Pd$_{5}$Ta (space group Cmmm, no. 65), (010) biaxial strain, ε = +0.8%; HSE12s+SOC; calculated energy band gap 0.00 eV
Cd$_{4}$STe$_{3}$ (space group R3m, no. 160); GGA-PBEsol; V/N 31.6 A^3/atom
ScInO$_{2}$ (space group R$\bar{3}$m, no. 166); SevenNet-l3i5 (machine-learned potential) (remark: without LO-TO splitting); highest Γ-point phonon frequency 622 1/cm
Y$_{3}$MgO (space group Pm$\bar{3}$m, no. 221); N12; D(E) averaged from about 0.2 eV below to about 0.2 eV above E$_{F}$ 0.652 states/eV per atom; Voigt–Reuss–Hill shear modulus 58.75 GPa; Hill Young's modulus E$_{H}$ 139.8 GPa; elastic modulus C$_{11}$ 131.4 GPa; elastic modulus C$_{12}$ 46.87 GPa; elastic modulus C$_{44}$ 73.24 GPa
cuprite (red copper oxide), shear strain of +4.5% between the [110] and [001] directions; r²SCAN (remark: without LO-TO splitting); highest Γ-point phonon frequency 652 1/cm [expt.: unstrained Cu2O (cuprite, Pn-3m): highest zone-centre phonon = 605 cm⁻¹ (single crystal, infrared reflectance with Kramers-Kronig transformation)]
GaInS$_{2}$ (space group I4/mcm, no. 140); HSE06; V/N 23.2 A^3/atom
CaS2 (space group Immm); WC; formation energy from the elements -1.45 eV per atom
GaInTi$_{2}$ (space group P4/mmm, no. 123); r²SCAN; V/N 17.2 A^3/atom
dilithium metasilicate (space group Cmc2$_{1}$, no. 36); GGA-PBEsol (remark: without LO-TO splitting); highest Γ-point phonon frequency 1013 1/cm
Pd$_{3}$Nb$_{2}$ (space group Immm, no. 71); vdW-DF2; V/N 17.4 A^3/atom
Al$_{2}$In$_{4}$AsPSb$_{4}$ (space group C2, no. 5), 1 GPa; r²SCAN (remark: without LO-TO splitting); highest Γ-point phonon frequency 348 1/cm
Al$_{2}$B (space group P$\bar{3}$m1, no. 164); r²SCAN; V/N 12.6 A^3/atom
Ge2Nb2O7 (space group C2/m); optPBE-vdW; hole effective mass m$_{h}$* harmonically averaged over directions 1.055 m_0
FeRuZrSc (space group F$\bar{4}$3m, no. 216), (001) biaxial strain, ε = -1.5%; LAK; D(E) averaged from about 0.2 eV below to about 0.2 eV above E$_{F}$ 0.445 states/eV per atom; average Fermi velocity 6.099 10⁵ m/s
GaAuTa$_{2}$ (space group Cmm2, no. 35); GGA-PBEsol; formation energy from the elements -0.12 eV per atom
YSc2In2N5 (space group R-3m), -0.75% biaxial strain in the (0001) plane; GGA-PBEsol; V/N 12.2 A^3/atom
Cu$_{2}$FePd$_{3}$ (space group P4/mmm, no. 123); HSEsol; calculated energy band gap 0.00 eV
LaNiO2 (space group P4/mmm), -2.4% biaxial strain in the (001) plane; r²SCAN; D(E) averaged from about 0.2 eV below to about 0.2 eV above E$_{F}$ 0.131 states/eV per atom; degree of spin polarisation around E$_{F}$ 52.06 %; highest spin moment of any atom 0.868 μB
GaAl3AsSb3 (space group R3m); r²SCAN (remark: without LO-TO splitting); highest Γ-point phonon frequency 357 1/cm
YPt2Li (space group I4/mmm); BEEF-vdW; wavenumber of the lowest-lying optical phonon at the Brillouin zone centre (negative if imaginary) 88.74 1/cm
Ga$_{2}$SrB$_{2}$N (space group I4/mmm, no. 139); AM05; V/N 13.3 A^3/atom
spinel zinc gallium oxide (space group Fd$\bar{3}$m, no. 227); r²SCAN; unit-cell parameter a 8.348 Å; calculated density 6.138 g/cm³; mean nearest-neighbour distance 1.980 Å; Zn–neighbour distance averaged over the 4 closest atoms 1.974 Å [expt.: a = 8.37 Å (spinel), density = 6.1544 g/cm³]
HfZnN$_{2}$ (space group P3m1, no. 156), +3% [0001] uniaxial strain; evGW0@r²SCAN; calculated minimum direct band gap 3.378 eV
SrBaNa$_{2}$As$_{2}$ (space group P$\bar{4}$m2, no. 115); HSE06; formation energy from the elements -0.95 eV per atom